{"compound": "CsK2Sc(PO4)2", "space_group": "P-3m1", "method": "r²SCAN", "static dielectric constant": 9}
{"compound": "IrF4", "space_group": "Fdd2", "method": "Boltzmann equation in r²SCAN", "wave-like tunneling fraction of the lattice thermal conductivity at room temperature from the Boltzmann transport equation with r2SCAN [%]": 4.35, "average phonon broadening relative to mode frequency at room temperature from the BTE with the r2SCAN functional [%]": 2.50}
{"compound": "orthorhombic PbReO4Cl", "space_group": "No. 31", "method": "r²SCAN+rVV10", "total magnetic moment per atom [Bohr magnetons per atom]": 0.0}
{"compound": "orthorhombic lithium titanium oxyphosphate", "space_group": "No. 62", "lab value": "volume 10.67 Å³/atom (diffraction)", "method": "r²SCAN+U", "atomic volume [Å³/atom]": 11}
{"compound": "rhombohedral Ba3Sr4O7", "space_group": "No. 166", "system": "element: Ba", "method": "harmonic phonons in HSE06 (as a correction to r²SCAN's)", "lowest ω_opt(Γ) from HSE06 (< 0 if imaginary) [1/cm]": 39, "HSE06 hybrid-functional frequency of the top Gamma-point mode excluding the LO shift [1/cm]": 444, "wavenumber of the softest cell-doubling phonon with the HSE06 hybrid functional (negative when imaginary) [1/cm]": 22, "wavenumber of the largest imaginary mode at the HSE06 level (written as negative, 0 if absent) [1/cm]": 0, "maximum phonon frequency (HSE06) [1/cm]": 447, "average vibrational frequency calculated with the HSE06 hybrid functional [1/cm]": 192}
{"compound": "orthorhombic hafnium carbodiimide", "space_group": "No. 60", "method": "HSE", "total magnetic moment per atom [Bohr magnetons per atom]": 0.0}
{"compound": "orthorhombic TbScS3", "space_group": "No. 62", "method": "r²SCAN", "E_form [eV atom⁻¹]": -2.3}
{"compound": "orthorhombic LiSnI3", "space_group": "No. 36", "method": "HSE06+D3", "atomic volume [Å³/atom]": 36}
{"compound": "monoclinic ZnZrNb2O8", "space_group": "No. 15", "method": "HSE", "computed band gap [eV]": 4.9}
{"compound": "ScNbGe", "space_group": "P4/nmm", "system": "no spin", "method": "r²SCAN", "density [g/cm^3]": 6.14, "cohesive energy (E_coh) [eV atom⁻¹]": 5.49, "density of states at the Fermi level [per eV per atom]": 1.187}
{"compound": "PbSb2O6-type calcium metaantimonate", "space_group": "No. 162", "method": "r²SCAN", "E_form [eV atom⁻¹]": -2.1}
{"compound": "orthorhombic dipotassium tritelluride", "space_group": "No. 36", "method": "r²SCAN+rVV10", "bulk elastic modulus [GPa]": 17}